Simulation summary

C4 O2 Ti9 (No. 165) was studied in r²SCAN, where its calculated density equals 4.86 g cm⁻³, its signed distance to the hull of all other phases (positive above) equals 91 meV/atom, its cohesion energy equals 6.52 eV/atom and its DOS at the Fermi level equals 0.69 per eV per atom.
Within r²SCAN, Mg2 O5 S1 (No. 12) is found to have a calculated density of 2.64 g cm⁻³, a signed distance to the hull of all other phases (positive above) of 50 meV/atom and a cohesion energy of 4.86 eV/atom.
Within r²SCAN, the (10-1) surface of Ba2Cu2S3 (C2/m) is found to have a γ_surf of 0.42 J/m2.
Within r²SCAN, a (112)-oriented surface of Pt3 Sc2 Ti1 (No. 71) is found to have an electron work function of 3.98 eV.
Within r2SCAN+rVV10, Au2 La5 Ni1 (No. 55) is found to have a net magnetization of 0.00 μB/atom.
Within r²SCAN, C7 Nb10 (No. 12) is found to have an incompressibility of 237 GPa.
Ag2 Lu1 (No. 139) was studied in r²SCAN, where its modulus of rigidity equals 38 GPa and its modulus of elasticity in tension equals 101 GPa.
Within r2SCAN+D4, germanium selenide (No. 63) is found to have an incompressibility of 26 GPa. Measurements on GeSe (Pnma) find a bulk modulus of 37.9 GPa.
Within HSE, As4 Cd7 P12 Si8 V1 (No. 1) is found to have a formation energy per atom of -0.26 eV/atom.
Al1 As1 Se1 Zn1 (No. 160) was studied in G0W0@r2SCAN (with r2SCAN's spin-orbit coupling added), where its minimum vertical band gap from one-shot GW with spin-orbit coupling equals 2.72 eV and its computed G₀W₀+SOC gap difference Eg(direct) − Eg(fundamental) equals 0.00 eV.
Within r²SCAN, the (20-21) surface of GdGa3 (P63/mmc) is found to have an electron work function of 4.01 eV.
Within r²SCAN, O32 Ru1 S7 Te8 (No. 1) is found to have a site magnetic moment (max.) of 1.91 μ_B and a magnetisation μ0M of 0.06 T.
Within RPBE, Al2 La1 Pd2 (No. 129) (remark: −2.09 eV on another face) is found to have an O adsorption energy (RPBE) of -2.352 eV.
Cu2 Ga2 S1 Se3 (No. 5) was studied in r2SCAN+rVV10, where its modulus of rigidity equals 34 GPa and its modulus of elasticity in tension equals 88 GPa.
Zr2B (P-6m2) was studied in r²SCAN, where its net magnetization equals 0.00 μB/atom.
Within r²SCAN, Pt3 Ru1 (No. 123) is found to have an average volume per atom of 14.8 Å3/atom.
Within r2SCAN+U, Mn9 O16 Zn3 (No. 115) is found to have an incompressibility of 153 GPa.
Within r²SCAN, ErCuW2O8 (P2/c) is found to have a calculated density of 8.38 g cm⁻³ and a signed distance to the hull of all other phases (positive above) of 13 meV/atom.
Within the study of a defect (r2SCAN, against HSE06's band edges), Sc on Hf's site in CeHf3O8 (P1) is found to have an E_f(defect) at EF = (EV + EC)/2 for the most favorable chemical potentials of 0.75 eV.
Within r²SCAN, a (21-31)-oriented surface of Ag3 Au3 Li1 (No. 176) is found to have a γ_surf of 0.92 J/m2.
Te1 Zr5 (No. 12) was studied in r²SCAN, where its net magnetization equals 0.00 μB/atom.
Within HSE, In1 Se3 Y1 (No. 160) is found to have a computed min. direct gap of 1.51 eV.
Within GGA-PBEsol, Cr2 La3 N6 (No. 139) is found to have an incompressibility of 177 GPa.
Within r²SCAN, Al1 Si1 W1 (No. 153) is found to have an incompressibility of 206 GPa.
Within HSE, Ag2 Hg1 O4 Si1 (No. 82) is found to have a HSE06 conduction-band complexity factor of 1, an effective mass m* of electrons along the axis of smallest mass from the HSE06 hybrid functional of 0.32 m0, a HSE06 conduction-band effective mass in the heavy-mass direction of 0.37 m0, an assured n-type complexity factor calculated with the HSE06 hybrid functional of 1 and an assured electron density-of-states effective mass (HSE06) of 0.33 m0.
Within r²SCAN, Al1 C3 Ti4 (No. 194) is found to have an E_surf for the lowest-energy termination of the most easily formed face of 1.60 J/m2 and a Φ (lowest-energy face, lowest-energy termination) of 4.30 eV.
Ga1 La2 N3 (No. 15) was studied in HSE, where its computed min. direct gap equals 2.79 eV and its computed band gap with SOC equals 2.63 eV.
Within r²SCAN, a (110)-oriented surface of Fe3 Pd1 (No. 225) is found to have an electron work function of 4.65 eV.
Within r²SCAN, the (110) surface of TaNb2O7F (Cmmm) is found to have a γ_surf of 0.72 J/m2.
The Co interstitial in Ge2 Se1 Te1 (No. 6) was studied in the study of a defect (r2SCAN+rVV10, against HSE06's band edges), where its E_f(defect) at EF = (EV + EC)/2 for the most favorable chemical potentials equals 2.01 eV and its energy to form the interstitial from its elemental reservoir at a mid-gap Fermi level equals 1.38 eV.
Within r²SCAN, Cd31 Co1 O16 Te16 (No. 5) is found to have an average volume per atom of 23.6 Å3/atom.
Co1 In2 (No. 70) was studied in r²SCAN, where its formation energy per atom equals 0.04 eV/atom.